Simulation summary

crystal  symmetry  case  method  remark  result  experiment
NbZr₃O₈  Pmmm, #47  -  r2SCAN meta-GGA  -  density 6.333 g/cm³; mean distance to the nearest neighbour 2.180 Å; lattice constant a 3.583 Å; lattice constant b 5.049 Å; lattice constant c 7.169 Å; mean distance from the Nb site to its 8 nearest neighbours 2.169 Å  -
CsNi₂O₃  C2/m, #12  -  r2SCAN meta-GGA  -  largest spin moment on one atom 1.380 μB  -
LuCo₃Ag₂  P6/mmm, #191  -  PET-OMat-S (machine-learned potential)  -  bulk modulus 121 GPa  -
alpha-GaPO₄  -  -  HSE06@PBE  -  calculated band gap 6.3 eV  band gap = 7.1 eV
rock-salt MgSe  Fm-3m, #225  uniaxial ε_[110] = +1.5%, ε_⊥ = 0  DFT (PBEsol)  -  calculated smallest direct gap 1.986 eV  unstrained MgSe (zincblende, F-43m): band gap = 4.0 eV
Sn₂GeSiO₈  P2/m, #10  -  DFT (PBEsol)  -  lowest optical phonon at the zone centre (negative if imaginary) 124.5 cm⁻¹; mean electronic relative permittivity 4.334  -
ZrSnSe4  -  sheet, on the lattice of ZrSnS4  MACE-MPA-0 (machine-learned potential)  without LO-TO splitting  top optical phonon 228 cm-1  -
Y₂C₂IBr  -  nanosheet, ε = +2% along the shortest lattice translation, zero transverse strain  DFT (PBE)  -  density of states within about 0.2 eV of the Fermi level 0.306 states/eV per atom; energy relative to the unstrained cell 2.150 meV/atom; uniaxial stress, positive in tension 1.875 N/m  -